DFT results

compound  space group  system  theory  remark  result  experimental value
NbAu₂  P6/mmm  Pb_Au, site fraction 1/18  GGA-PBEsol  doubtful  ΔE_sub 2.19 eV  -
Ga₇AlSb₈  Pmm2  -  r2SCAN meta-GGA  -  lattice parameter a 4.345 Å; lattice constant b 8.691 Å; lattice constant c 12.25 Å  -
MgIn₂Ga₂  P4/mbm  -  r2SCAN meta-GGA  -  mean atomic volume 22.0 Å³ per atom  -
CdS (cadmium(II) sulfide)  R3m  Oᵢ⁰, supercell size: 40 atoms, chemical potential limit: S-rich  GGA-PBEsol  -  E_form 0.11 eV  -
Au  Fm-3m  (10-10) surface, 11.1 Å film  HSE06 hybrid DFT  doubtful  near-Fermi-level density of states (DOS, window half-width ≈ 0.2 eV) 0.248 states/eV per atom  -
Ta₄In (1 0 0) surface  C2/m  20.3 Å thick film  HSE06 hybrid DFT  -  calculated band gap 0.00 eV  -
La2Au4Ga3Al  C222  -  GGA-PBEsol  -  lattice parameter a 6.245 Å; lattice constant b 6.275 Å; lattice constant c 10.37 Å  -
WSi₂C₃ (0 1 0) surface  Imm2  19.1 Å thick film  BLYP  -  near-Fermi-level density of states (DOS, window half-width ≈ 0.2 eV) 0.311 states/eV per atom  -
Zr₂N₂O (1 0 1) surface  I4/mmm  3.8 Å thick film  GGA-PBEsol  -  calculated band gap 2.95 eV  -
Sn₃Si₅  I4̄2m  V_Sn⁰ (site 2 of 2), cell size N_atoms = 40  r2SCAN meta-GGA  -  mean outward NN displacement Δr around the defect -0.330 Å; displacement d_max of the most displaced host atom 0.385 Å  -
stannite Ag₂CdGeSe₄ (1 0 0) surface  -  14.7 Å thick film  HSE06 hybrid DFT  -  calculated band gap 1.26 eV  -
NaGaSe₂  I4̄2d  -  GGA-PBEsol  -  Debye temperature from elastic wave velocities 168.2 K  -
Sr₂Ag₂SeTeF₂  P4mm  K_Sr (site 1 of 2), site fraction 1/8  HSE06 hybrid DFT  doubtful: the k-mesh, or the interpolation on it, may be too coarse  calculated widest DOS gap near the Fermi level E_F 1.976 eV  -
double perovskite Sr2AlTaO6  Fm-3m  Na substituting for Sr, 1 in 8  r2SCAN meta-GGA  -  calculated widest DOS gap near the Fermi level E_F 4.268 eV; calculated E_gap (HOMO-LUMO) 0.000 eV  -
In2MnHf2S6  C2/m  -  r2SCAN meta-GGA  -  largest atomic spin magnetic moment 4.385 μ_B  -
Ti₄C₂SnPb  P2/m  -  GGA-PBEsol  -  near-Fermi-level density of states (DOS, window half-width ≈ 0.4 eV) 0.614 states/eV per atom; G_VRH 65.26 GPa; polycrystalline Young's modulus (Hill) 168.1 GPa; highest Γ-point phonon frequency of the simulation cell 636.2 cm⁻¹; enthalpy of mixing ΔH_mix from the R3̄m end members Ti₂CSn and Ti₂CPb 3.212 meV per atom; ν_VRH 0.288  -
CdIn₄As₄Se  R3m  -  r2SCAN+rVV10  doubtful: the gap is so narrow that the bands may be crossed or inverted  calculated band gap 0.14 eV  -
V₅Mo₄Rh (1 1 0) surface  P4/mmm  8.6 Å thick film  HSE12  -  work function 4.71 eV  -
Rh₄CoNi₅ (1 0 0) surface  C2/m  6.4 Å thick film  r2SCAN meta-GGA  -  average nearest-neighbour interatomic distance 2.450 Å; separation of the film's two opposite outermost atomic planes 4.966 Å; smallest interatomic separation 2.380 Å  -
Ga2SSeTe  Cm  (010) surface, 7.8 Å film  HISS  -  calculated smallest valence-to-conduction band gap at the same k-point 2.989 eV  -
CeCuOS  P4/nmm  (100) surface, 3.8 Å film  GGA-PBEsol  -  surface formation energy 0.86 J/m^2  -
Zn₆AgTi₇O₂₁  R3  widely separated impurity pair  r2SCAN meta-GGA  -  lattice parameter a 13.54 Å; lattice constant c 13.79 Å; shortest Ag–Ag distance 6.378 Å  -
Al₂₇Cu₂Ni₁₆  Cm  mid pair  GGA-PBEsol  -  near-Fermi-level density of states (DOS, window half-width ≈ 0.4 eV) 0.256 states/eV per atom; pair association energy (negative favors association) -0.001 eV  -
NbB2  P63/mmc  -  RPA@r2SCAN  -  E_f -0.67 eV atom⁻¹  NbB2 (P6/mmm): formation enthalpy = -198 kJ/mol, or -0.683 eV/atom (298 K, calorimetry)